First-principles data

At the r²SCAN level, ScAlO3 (R3c) (remark: doubtful) shows a conduction-band effective mass of 2.71 mₑ.
According to PBE, GeAs (germanium arsenide) (P4/mmm, no. 123) has a density of states within about 0.4 eV of the Fermi energy of 0.416 states/eV per atom and a mixing energy relative to Ge and As in the Pm-3m structure of -53.58 meV per atom.
According to HSEsol, a two-dimensional crystal of ScHO2 (Cmc21, no. 36) (layer count 2) has a calculated VBM–CBM gap of 5.5 eV.
At the PBEsol level, the (10-10) surface plane of CoAu3Cu2Sn6 (P-3m1, no. 164) (10.8 Å thin film) shows a mean nearest-neighbour (NN) spacing of 2.611 Å, a slab thickness between the outermost nuclei of 9.701 Å and a shortest interatomic contact of 2.413 Å.
According to LDA, a neutral gallium vacancy (V(Ga)) in InGaMgO4 (R3m, no. 160) (cell size N_atoms = 28) has a calculated max. energy gap near EF of 2.094 eV and a calculated occupied-unoccupied gap of 0.000 eV.
According to PW91, the (001) surface plane of eta-AuSn4 (Ccce, no. 68) (9.8 Å thin film) has a density of states within about 0.2 eV of the Fermi energy of 0.486 states/eV per atom.
At the PBEsol level, Ta2NbWMo2 (Cmm2, no. 35) shows a lowest zone-center optical phonon frequency (negative if imaginary) of 57.94 cm^-1.
According to PET-MAD-S 1.6 (machine-learned potential), a neutral Si-on-C antisite (site 3 of 3) in SiC (C2) (30-atom cell, C-rich) has a defect formation energy of -0.7 eV.
Measurements on ZnS (F-43m) find a volume of 20.51 Å³/atom (diffraction). According to LDA, cubic zinc sulfide has a cell volume per atom of 19 Å3/atom.
According to r²SCAN, the (010) surface plane of WTiO4 (Cmmm, no. 65) (10.3 Å thin film) has a density of states within about 0.2 eV of the Fermi energy of 0.667 states/eV per atom.
According to RPBE, a neutral indium vacancy (V(In)) in InFeO3 (P63/mmc, no. 194) (30-atom host supercell, chemical potentials taken from the elemental phases) (remark: doubtful: it includes the strain energy of another functional's geometry) has a defect formation energy of 2.0 eV.
At the PBE level, ruthenium incorporated on the osmium sublattice (Ru(Os)) in OsAgS3 (R3c, no. 161) (substituted fraction x = 1/6) shows a substitution energy of -0.5 eV.
At the PBE level, neutral antisite yttrium on the indium sublattice (Y(In)) in AuCu3-type YIn3 (Pm-3m, no. 221) (cell size N_atoms = 32) shows a density of states within about 0.4 eV of the Fermi energy of 0.465 states/eV per atom.
At the AM05 level, ordered CdSe0.5S0.25Te0.25 (Pm, no. 6) shows an enthalpy of formation of -0.5 eV/atom.
At the PW91 level, WNbSi4 (I41/amd, no. 141) shows a calculated VBM–CBM gap of 0.0 eV.
According to GFN1-xTB (tight binding), ordered Si0.25Ge0.75 (P-4m2, no. 115) has a calculated VBM–CBM gap of 0.2 eV.
When HfTiO4 (orthorhombic alpha-PbO2 type, disordered, Pbcn) is measured, the formation enthalpy is -2034 kJ/mol (powder, 298 K, oxide-melt solution calorimetry with tabulated oxide enthalpies). According to r²SCAN, ordered Hf0.5Ti0.5O2 (P4/nbm, no. 125) (remark: doubtful: it includes the strain energy of another functional's geometry) has an enthalpy of formation of -3.6 eV/atom.
According to PBE0@PBE, monoclinic LiYO2 has a calculated max. energy gap near EF of 6.490 eV and a calculated occupied-unoccupied gap of 6.490 eV.
According to LDA, AlCdZr2Ni4In2 (Amm2) has an enthalpy of formation of -0.3 eV/atom.
According to HSE03, the (11-20) surface plane of Cd2PCl (P3m1, no. 156) (6.4 Å thin film) has a CBM depth below vacuum of 4.0 eV.
According to PBEsol, CoCuSi4 (R-3m, no. 166) has an a-axis length of 3.855 Å and a lattice constant c of 18.81 Å.
According to PBEsol, AgCu8N3 (Cmmm, no. 65) has an a-axis length of 5.300 Å, a unit cell dimension b of 15.88 Å and a lattice constant c of 3.993 Å.
Experiment gives TaS2 (P-3m1) a work function of 5.2 eV. At the PBE+D3(BJ) level, a sheet of 1T-TaS2 (P-3m1) (1 layer) shows a WF of 5.0 eV.
At the PBE level, the (110) surface plane of chalcopyrite copper aluminum disulfide (3.8 Å thin film) shows an E_surf of 0.4 J/m2.
At the r²SCAN+rVV10 level, the (0001) surface plane of WMo2 (P-3m1, no. 164) (5.4 Å thin film) (remark: doubtful: it includes the strain energy of another functional's geometry) shows an E_surf of 3.7 J/m2.
At the SevenNet-l3i5 (machine-learned potential) level, ordered MgCrPBr0.25Cl0.75 (Imm2, no. 44) shows a highest Γ-point phonon frequency of the simulation cell of 434.6 cm^-1.
According to r²SCAN, CdHg2Te3 (P3m1, no. 156) has an a-axis length of 4.651 Å and a lattice constant c of 11.37 Å.
At the PET-MAD-S 1.6+D3(BJ) (machine-learned potential) level, germanium incorporated on the gallium sublattice (Ge(Ga)) in ordered In0.5Ga0.25Al0.25Sb (P1, no. 1) (substituted fraction x = 1/4) shows a substitution energy of 0.8 eV.
At the r²SCAN level, a (11-20) film of BeZrB (about 8 Å thick (on the ordered crystal's own axes)) shows a density of states within about 0.2 eV of the Fermi energy of 0.445 states/eV per atom.
According to BLYP, the (001) surface plane of Li9Bi2Sb (Immm, no. 71) (21.0 Å thin film) has an E_vac − E_VBM of 3.7 eV.
At the PBEsol level, CuAu-I ordered In0.5Ga0.5As shows an a-axis length of 4.145 Å, a lattice constant c of 5.911 Å, a density of 5.467 g/cc, a mean nearest-neighbour (NN) spacing of 2.513 Å and a mean interatomic distance between arsenic and its 4 nearest neighbouring atoms of 2.547 Å.
According to PBEsol, the (10-10) surface plane of hexagonal nickel selenide (P63/mmc, no. 194) (12.6 Å thin film) has a calculated VBM–CBM gap of 0.0 eV.